Computed values

| compound | space group | system | theory | remark | result | observed |
|---|---|---|---|---|---|---|
| AgNiSn | I4/mmm, #139 | - | MACE-MPA-0 (machine-learned potential) | - | elastic constant C<sub>11</sub> 108.5 GPa; elastic constant C<sub>12</sub> 51.03 GPa; elastic constant C<sub>13</sub> 59.66 GPa; elastic constant C<sub>33</sub> 142.3 GPa; elastic constant C<sub>44</sub> -3.14 GPa | - |
| CaCr<sub>4</sub>MnSe<sub>8</sub> | F-43m, #216 | -0.5% [111] uniaxial strain | HSE06 | - | volume per atom 23.0 A^3/atom | - |
| ClCs<sub>2</sub>H<sub>3</sub>Pd | Amm2, #38 | - | r²SCAN | - | m<sub>h</sub>* (harmonic average over directions) 1.320 mₑ | - |
| tungsten monocarbide | Fm-3m, #225 | - | r²SCAN | - | ρ 15.64 g cm⁻³; nearest-neighbor distance averaged over all atoms 2.182 Å; unit-cell edge length a 4.365 Å; average W-site bond length (6 nearest neighbors) 2.182 Å | a = 4.22 Å (cubic, powder, X-ray diffraction); WC (α, hexagonal, P-6m2): density 15.7 g/cm³ (293 K) |
| PtRhY | Imma, #74 | - | GGA-PBEsol | without LO-TO splitting | maximum zone-center phonon frequency (no LO-TO splitting) 265 cm-1 | - |
| C<sub>4</sub>GeSi<sub>6</sub>Sn | Cm, #8 | - | rSCAN | doubtful: it includes the strain energy of another functional's geometry | mixing energy relative to Si<sub>3</sub>C<sub>2</sub>Sn and Si<sub>3</sub>C<sub>2</sub>Ge in the P3m1 structure 3.341 meV per atom | - |
| Ra<sub>4</sub>S<sub>3</sub>Se<sub>3</sub>Sr<sub>2</sub> | C2, #5 | - | LMBJ | - | calculated band-gap energy 3.26 eV | - |
| As<sub>2</sub>MgNa<sub>2</sub>Zn | P-4m2, #115 | - | GGA-PBEsol | - | Θ<sub>D</sub> (elastic) 275.6 K | - |
| NbV<sub>6</sub> | R-3, #148 | - | MACE-MPA-0 (machine-learned potential) | - | volume per atom 14.1 A^3/atom | - |
| Cd<sub>4</sub>Se<sub>2</sub>Te<sub>3</sub>Zn | R3m, #160 | - | r²SCAN | - | volume per atom 31.4 A^3/atom | - |
| fluorite-type LaH2 | Fm-3m | +2% biaxial strain in the (110) plane | HISS | - | volume per atom 15.5 A^3/atom | unstrained LaH2 (Fm-3m): volume 15.09 Å³/atom (diffraction) |
| HgNbRh<sub>2</sub> | I4/mmm, #139 | - | r²SCAN | without LO-TO splitting | maximum zone-center phonon frequency (no LO-TO splitting) 184 cm-1 | - |
| GaIn<sub>4</sub>P<sub>4</sub>Sb | R3m, #160 | - | GGA-PBEsol | - | volume per atom 26.0 A^3/atom | - |
| MoS<sub>4</sub>W | P-6m2, #187 | +4.5% equibiaxial strain in (0001), other strain components zero | vdW-DF-cx | - | elastic strain energy 59.13 meV per atom; mean in-plane normal stress in the tension-positive convention 11.14 GPa | - |
| NSc<sub>2</sub>Zr | Immm, #71 | - | PET-OMAD-S (machine-learned potential) | - | softest optical mode frequency at q = 0 (negative if unstable) 171.4 cm-1 | - |
| RuSeTe | Pmn2<sub>1</sub>, #31 | - | PET-OMat-S (machine-learned potential) | without LO-TO splitting | maximum zone-center phonon frequency (no LO-TO splitting) 248 cm-1 | - |